Computed values

M'-yttrium orthotantalate, Na_Y, site fraction 1/4
functional: r2SCAN+rVV10
theoretical largest Eg near the Fermi energy: 3.768 eV
theoretical electronic gap between occupied and empty levels: 0.000 eV
measured: YTaO4 (P2/c): optical gap = 5.1 eV (at an unstated temperature, from absorption and luminescence, on a powder)

H6AsNO4 (I-42d, tetragonal), P_N, site fraction 1/4
functional: r2SCAN meta-GGA
theoretical largest Eg near the Fermi energy: 4.932 eV
theoretical electronic gap between occupied and empty levels: 4.932 eV

ZrSe3 (P21/m), Co substituting for Se (site 2 of 3), 1 in 24
functional: DSH
remark: doubtful
theoretical largest Eg near the Fermi energy: 0.387 eV
theoretical electronic gap between occupied and empty levels: 0.000 eV
measured: ZrSe3 (P21/m): optical gap = 1.1 eV (for indirect transitions, at room temperature, from a Tauc plot of absorption, on a single crystal)

NaScS2 (R-3m, rhombohedral), Br_S, site fraction 1/14
functional: TASK
theoretical largest Eg near the Fermi energy: 2.867 eV
theoretical electronic gap between occupied and empty levels: 0.000 eV

Ga2AlAs3 (R3, rhombohedral), Cd_Al (site 2 of 2), site fraction 1/4
functional: r2SCAN meta-GGA
remark: doubtful
theoretical largest Eg near the Fermi energy: 0.806 eV

magnesium metagermanate ilmenite, Pb_Mg, site fraction 1/8
functional: HSE06 hybrid DFT
theoretical largest Eg near the Fermi energy: 3.583 eV
theoretical electronic gap between occupied and empty levels: 3.583 eV
measured: undoped MgGeO3 (Pbca): optical gap = 5.68 eV (polycrystal, 295 K, diffuse reflectance)

Na2HSI (P21/m), neutral I vacancy, 40-atom cell
functional: DFT-LDA
remark: doubtful: the moment doesn't fit the electron count, so bands are partly filled on this k-mesh
theoretical largest Eg near the Fermi energy: 2.552 eV
theoretical electronic gap between occupied and empty levels: 0.000 eV

Ti3SiO8 (Cm), neutral Ti interstitial, 36-atom cell
functional: HSEsol
theoretical largest Eg near the Fermi energy: 2.881 eV
theoretical electronic gap between occupied and empty levels: 0.528 eV
net spin magnetisation per cell: 2 μB
highest spin moment of any atom: 1.026 μB

Mg2VI6 (P-1, triclinic), Cl_I (next to 3 Mg), site fraction 1/24
functional: DSH
theoretical largest Eg near the Fermi energy: 4.972 eV
theoretical electronic gap between occupied and empty levels: 4.972 eV
net spin magnetisation per cell: 12 μB
highest spin moment of any atom: 2.731 μB

Ga2BP3 (Cm, monoclinic), Hg_B, site fraction 1/6
functional: HSE06 hybrid DFT
theoretical largest Eg near the Fermi energy: 1.594 eV
theoretical electronic gap between occupied and empty levels: 0.000 eV

CdZn2O3 (Pm, monoclinic)
functional: RS-DDH
theoretical largest Eg near the Fermi energy: 1.844 eV
theoretical electronic gap between occupied and empty levels: 1.844 eV

Cs2HfBrI5 (I4mm), neutral I-on-Hf antisite, 36-atom cell
functional: HSE06 hybrid DFT
remark: doubtful
theoretical largest Eg near the Fermi energy: 1.028 eV

Sr2MnGe2OS6 (P-421m)
functional: DD-r2SCANH
remark: not the ground state
theoretical largest Eg near the Fermi energy: 3.744 eV
theoretical electronic gap between occupied and empty levels: 3.744 eV
highest spin moment of any atom: 4.453 μB
measured: band gap = 3.2 eV (tetragonal)

lutetium orthotantalate (P2/c, monoclinic), S_O (4-fold site), site fraction 1/16
functional: HSE06 hybrid DFT
theoretical largest Eg near the Fermi energy: 4.959 eV
theoretical electronic gap between occupied and empty levels: 4.959 eV

InGaAlN3 (P3m1, trigonal), V_Al^{×}, 24-atom simulation cell
functional: DFT-LDA
remark: doubtful: the moment doesn't fit the electron count, so bands are partly filled on this k-mesh
theoretical largest Eg near the Fermi energy: 0.288 eV
theoretical electronic gap between occupied and empty levels: 0.000 eV

wurtz-stannite MgCu2SiSe4
functional: HSE06 hybrid DFT
theoretical largest Eg near the Fermi energy: 2.116 eV
theoretical electronic gap between occupied and empty levels: 2.116 eV

InSe2, Se_In^{×} in a sheet, 24-atom simulation cell
functional: r2SCAN+D3(BJ)-ATM
theoretical largest Eg near the Fermi energy: 0.527 eV
theoretical electronic gap between occupied and empty levels: 0.000 eV

cubic cadmium(II) telluride, Ru_Cd, site fraction 1/16
functional: DD-RSH-CAM
remark: doubtful
theoretical largest Eg near the Fermi energy: 0.713 eV
theoretical electronic gap between occupied and empty levels: 0.713 eV
measured: undoped CdTe (F-43m): band gap = 1.45 eV (bulk)

Zr2SnSiTe2 (P-4m2), neutral Te vacancy, 24-atom cell
functional: revM06
remark: doubtful
theoretical largest Eg near the Fermi energy: 1.199 eV
theoretical electronic gap between occupied and empty levels: 1.199 eV

Mg6CdZnS8 (P4/mmm, tetragonal), Cd_Mg^{×} (site 1 of 3), 32-atom simulation cell
functional: HSE06 hybrid DFT
theoretical largest Eg near the Fermi energy: 1.239 eV
theoretical electronic gap between occupied and empty levels: 1.239 eV

Sc3IrO6 (R-3, rhombohedral)
functional: HSE06 hybrid DFT
theoretical largest Eg near the Fermi energy: 3.870 eV
theoretical electronic gap between occupied and empty levels: 3.870 eV

HfZr3S6Se2 (P1, triclinic), Li_i^{×}, 24-atom simulation cell
functional: rVV10
remark: doubtful: it relaxed to a cell whose proportions differ from the given one's by over 8%
theoretical largest Eg near the Fermi energy: 0.459 eV
theoretical electronic gap between occupied and empty levels: 0.000 eV

AlBN2 (C222, orthorhombic), Si_B, 12.5% silicon-substituted, +3% equibiaxial strain in (110) ∥ cubic {100}
functional: DFT (PBEsol)
theoretical largest Eg near the Fermi energy: 2.461 eV
theoretical electronic gap between occupied and empty levels: 0.000 eV

Mg2OS (Pmmn, orthorhombic), S_i^{×}, 32-atom simulation cell
functional: AM05
theoretical largest Eg near the Fermi energy: 2.857 eV
theoretical electronic gap between occupied and empty levels: 2.857 eV

LuSBr (Pmmn, orthorhombic), Cl_S, site fraction 1/8
functional: r2SCAN+D3(BJ)
theoretical largest Eg near the Fermi energy: 3.101 eV
theoretical electronic gap between occupied and empty levels: 0.000 eV

W3MoS3Se5 (Pm, monoclinic), Sb_Mo, site fraction 1/4
functional: vdW-DF2
theoretical largest Eg near the Fermi energy: 0.451 eV
theoretical electronic gap between occupied and empty levels: 0.000 eV

Na5NpO6 (C2/m), N substituting for O (site 1 of 2), 1 in 18
functional: r2SCAN meta-GGA
remark: doubtful
theoretical largest Eg near the Fermi energy: 0.923 eV

SrVZnF6 (P312, trigonal), Vac_F^{×}, 27-atom simulation cell
functional: DFT (PBEsol)
remark: doubtful
theoretical largest Eg near the Fermi energy: 1.416 eV

CdHgGeSe4 (I-4)
functional: vdW-DF3-opt2
theoretical largest Eg near the Fermi energy: 0.608 eV
theoretical electronic gap between occupied and empty levels: 0.608 eV

Mg2HfTiN4 (P2/m, monoclinic), Hf_Ti^{×}, 32-atom simulation cell
functional: HSE06 hybrid DFT
theoretical largest Eg near the Fermi energy: 1.684 eV
theoretical electronic gap between occupied and empty levels: 1.684 eV

corundum-type In2O3 (R-3c), Au substituting for In, 1 in 12
functional: r2SCAN50
theoretical largest Eg near the Fermi energy: 5.187 eV
theoretical electronic gap between occupied and empty levels: 5.187 eV
net spin magnetisation per cell: 2 μB
highest spin moment of any atom: 1.007 μB
measured: undoped In2O3 (corundum (α), R-3c): optical gap = 3.7 eV

PtTeCl2 (P21/m), Sb substituting for Pt, 1 in 8
functional: B3LYP
remark: doubtful
theoretical largest Eg near the Fermi energy: 1.053 eV